Simulation summary

crystal	symmetry	system	experimental value	functional	result
RuCo2NiSi8	Cm	+4.5% shear strain between [001] and [010]	-	r2SCAN meta-GGA	DOS within ~0.4 eV of E<sub>F</sub> 0.324 states/eV per atom; shearing stress 3.054 GPa
Ni<sub>2</sub>OSBr<sub>2</sub>	Pmm2	external pressure of 4.5 GPa	-	DFT-LDA	DOS within ~0.2 eV of E<sub>F</sub> 0.560 states/eV per atom; spin polarisation near the Fermi level 9.37 %; largest atomic spin magnetic moment 0.201 Bohr magnetons
Nb<sub>5</sub>Hf<sub>3</sub>N<sub>8</sub>	Fmm2	(001) in-plane biaxial strain of +1.5%	-	DFT (PBEsol)	mean atomic volume 11 Å^3/atom
Zn<sub>3</sub>MgO<sub>4</sub>	P3m1	-	Mg0.25Zn0.75O (alloy, wurtzite, P63mc): band gap = 3.8 eV (film, 300 K, optical absorption)	GW (G0W0@PBEsol)	calculated band gap E<sub>g</sub> 2.5 eV